Experimentally, C (Fd-3m) has a smallest direct gap of 7.06 eV (extrapolated to 0 K, by spectroscopic ellipsometry, on type IIa diamond, or 7.14 eV by another analysis of the spectra). Within GW (G0W0 from PBE), hexagonal diamond (C) (ε_biax = -1% in the (0001) plane) is found to have a calculated E_g^dir of 6.836 eV.
Within PBEsol, TaNbO5 in No. 11 (ε_biax = +0.8% in the (001) plane) is found to have a calculated E_g^dir of 2.819 eV.
BiAlSb2Te6 in No. 160 (ε_biax = +2.4% in the (0001) plane) was studied in rev-vdW-DF2 (remark: doubtful: the gap is so narrow that the bands may be crossed or inverted), where its calculated E_g^dir equals 0.383 eV.
Within PBE0, ordered Hf0.5Ti0.5O2 in No. 115 (under 5 GPa) is found to have a calculated E_g^dir of 4.657 eV.
CuAu-ordered GaAlAs2 in P-4m2 (+1% uniaxial strain along [001]) was studied in HSE06@PBE, where its calculated E_g^dir equals 1.951 eV.
YScBN3 in No. 12 was studied in optB88-vdW, where its calculated E_g^dir equals 0.788 eV.
BiPSe4 in No. 63 was studied in HSE06, where its calculated E_g^dir equals 1.167 eV.
Within PBEsol, cotunnite-type CaH2 in Pnma is found to have a calculated E_g^dir of 3.585 eV.